Simulation summary

Compound & Symmetry & System & Method & Volume [Å³/atom] & lab value \\
\hline
NiCu7In4 & P-3m1 & - & DFT-PBEsol & 14.4 & - \\
Mg2 N4 Si1 Sn1 & C2, #5 & under 12 GPa & DFT (r2SCAN) & 11.4 & - \\
Co1 Cu1 Ge1 Si1 & Pmc2$_{1}$, #26 & uniaxial strain ε = -1.2% along [010] & PET-OMat-S (machine-learned potential) & 13.3 & - \\
CdCr$_{2}$S$_{4}$ thiospinel & - & ferromagnetic order & DFT-PBE & 19.5 & CdCr2S4 (Fd-3m): volume 19.05 Å³/atom (diffraction) \\